According to DFT (PBEsol), AlCu₅Nb₂ in Pmmm, no. 47 has a V/N of 13.7 Å³/atom. At the MACE-MPA-0 (machine-learned potential) level, Ba₃GeO in Pm-3m, no. 221 shows a V/N of 31.4 Å³/atom. At the hybrid DFT (HSE06) level, CuAuLi8 in I41/a shows a V/N of 16.3 Å³/atom. At the DFT (r2SCAN) level, Ni₅ZrAs in P4/mmm, no. 123 shows a V/N of 13.1 Å³/atom. According to MEAM (force field), PdY₈ in P-62m, no. 189 (-1.6% biaxial strain parallel to (0001)) has a V/N of 30.3 Å³/atom. According to DFT (PBEsol), ordered CdS₀.₂₅Te₀.₇₅ in P-43m, no. 215 has a V/N of 31.8 Å³/atom. According to rev-vdW-DF2, GeNH6F in R3m has a V/N of 10.5 Å³/atom. According to DFT (PBEsol), Nb3Ru5Ni4 in Pmmm (-3% biaxial strain in the (100) plane) has a V/N of 12.8 Å³/atom. At the PET-MAD-S 1.6+D3(BJ) (machine-learned potential) level, C₁₄H₁₀N₄O₄ in P-1, no. 2 (-1.6% uniaxial strain parallel to [100]) shows a V/N of 10.2 Å³/atom. When unstrained C14H10N4O4 (P-1) is measured, the volume is 10.53 Å³/atom (298 K, diffraction). At the DFT (r2SCAN) level, chalcopyrite CuBSe₂ (-0.5% biaxial strain parallel to (100)) shows a V/N of 16.8 Å³/atom. According to DFT (r2SCAN), Hf2ZrCr3N6 in P-62m has a V/N of 10.0 Å³/atom. According to WC, In₂Sr₆O in Fm-3m, no. 225 has a V/N of 32.6 Å³/atom. At the DFT (r2SCAN) level, Al₅AgTi₄ in P4/mmm, no. 123 shows a V/N of 16.1 Å³/atom. According to HSE06+D3, Sc₂H₂FBr₃ in P3m1, no. 156 has a V/N of 17.3 Å³/atom. According to EAM (force field), Ni12AlAgCu2 in P-1 has a V/N of 11.7 Å³/atom. At the PET-MAD-S 1.6 (machine-learned potential) level, polar orthorhombic zirconium dioxide shows a V/N of 11.4 Å³/atom. When it is measured, the volume is 11.28 Å³/atom (diffraction). According to MACE-MPA-0 (machine-learned potential), Y2Ni3InGe4 in P-4m2 has a V/N of 17.5 Å³/atom. According to MACE-MPA-0 (machine-learned potential), BeCaTe2 in I-42d has a V/N of 29.1 Å³/atom. According to PET-OMat-S (machine-learned potential), Tl₃AlNi₆Y₂ in C2/m, no. 12 (+3% biaxial strain parallel to (100)) has a V/N of 17.8 Å³/atom. At the PET-MAD-S 1.6 (machine-learned potential) level, Bi₃In₃Se₇S in R3m, no. 160 shows a V/N of 30.3 Å³/atom. According to HISS, Ir₁₀VNb in C2/m, no. 12 has a V/N of 14.0 Å³/atom. At the MACE-MPA-0 (machine-learned potential) level, SnZnNa₂Se₄ in I-42m, no. 121 (I-42m site ordering, fraction of unlike pairs = 100%) shows a V/N of 25.3 Å³/atom. According to PET-OMat-S (machine-learned potential), Mo4CrMn3 in P4/mmm has a V/N of 13.4 Å³/atom. At the Stillinger-Weber (force field) level, 6H-zinc sulphide shows a V/N of 19.7 Å³/atom. In the lab, ZnS (16-layer polytype, P63mc) shows a volume of 19.78 Å³/atom (diffraction). According to DFT (r2SCAN), beta-lithium orthotantalate has a V/N of 9.3 Å³/atom. In experiments on Li3TaO4 (C2/c), the volume is 9.43 Å³/atom (293 K, diffraction). According to DFT (PBEsol), ordered In₀.₆Al₀.₄As in C2/m, no. 12 has a V/N of 20.8 Å³/atom. At the rev-vdW-DF2 level, ZrIn₂Br₆ in R-3, no. 148 shows a V/N of 32.2 Å³/atom. According to MACE-MPA-0 (machine-learned potential), Pb₆SiS₈ in F-43m, no. 216 has a V/N of 34.5 Å³/atom. At the DFT (PBEsol) level, TaCu₂LiSeS₃ in C2, no. 5 shows a V/N of 22.7 Å³/atom. According to DFT (PBEsol), GaNiSi₂O₆ in R3, no. 146 has a V/N of 8.6 Å³/atom. At the DFT (PBEsol) level, TaLiO₂ in P3m1, no. 156 (P3m1 site ordering, fraction of unlike pairs = 38%) shows a V/N of 9.9 Å³/atom. According to DFT (LDA), Al₂Co₃Ta in P4/mmm, no. 123 has a V/N of 11.8 Å³/atom.